GaS (R3m): calculated and measured properties

Lattice constant c
- calculated, PBE+D3(BJ): 23.02 Å
- calculated, r2SCAN+D3(BJ): 23.19 Å
- measured: 23.38 Å (3-layer polytype, powder, X-ray diffraction)

Lattice constant a
- calculated, PBE+D3(BJ): 3.588 Å
- calculated, r2SCAN+D3(BJ): 3.576 Å
- measured: 3.601 Å (3-layer polytype, powder, X-ray diffraction)